LDA run on boron nitride (F-43m), at 4.5 gigapascals finished: average high-frequency dielectric constant = 4.554, mean long-wavelength refractive index = 2.134, birefringence (ne − no) = 0.000 [lab value: BN (F-43m) at ambient pressure: electronic permittivity = 4.5; BN (cubic, F-43m) at ambient pressure: refractive index = 2.12; BN (hexagonal layered (hBN), P63/mmc) at ambient pressure: size of the birefringence = 0.9 (single crystal, at 250 nm, optically negative, imaging spectroscopic ellipsometry)]